Calculated properties

Experiment gives SnS1.25Se0.75 (alloy, P-3m1) an optical gap of 1.71 eV (300 K, piezoreflectance). DFT (LDA) gives Sn4S5Se3 (Pm) (Pm-ordered, unlike-pair fraction 46%) a computed band gap of 0.51 eV.
DFT (LDA) predicts that CdZnO2 (R3m) (in the MgZnO2 lattice) has a computed band gap of 0.00 eV.
revPBE+D3(BJ) predicts that a nanosheet of BiSb5Se3Te6 (+0.75% uniaxial strain along the shortest lattice vector) has a computed band gap of 0.69 eV.
HSE06@PBE gives TlSbO2 (P4mm) ((001) plane strained biaxially by -1.5%) a computed band gap of 1.62 eV.
DFT (LDA) gives CsKCr4As4 (C2/m) (at a pressure of 1 GPa) a computed band gap of 0.00 eV.
DFT (PBE) gives Sn2PbSeTe2 (P2_1/m) a computed band gap of 0.17 eV.
Measurements on Ge2SSe (alloy, Pnma) find a band gap of 1.28 eV (optical absorption). rev-vdW-DF2 gives Ge2SSe (P4/mmm) a computed band gap of 0.00 eV.
DFT (PBE) gives Ti2GaAl (Pmmm) a computed band gap of 0.00 eV.
When BaTiO3 (perovskite) is measured, the band gap is 3.2 eV (approximate, undoped). DFT (PBEsol) gives orthorhombic BaTiO3 a computed band gap of 2.10 eV.
HSE06@PBE predicts that Al2PAs (R3m) (uniaxial strain ε = -0.75% along [11-20]) has a computed band gap of 2.03 eV.
DFT (PBE) predicts that PbZn3S4 (P3m1) has a computed band gap of 0.75 eV.
DFT (PBEsol) gives Co2Ni2Cu (R-3m) ((0001) plane strained biaxially by +1.5%) a computed band gap of 0.00 eV.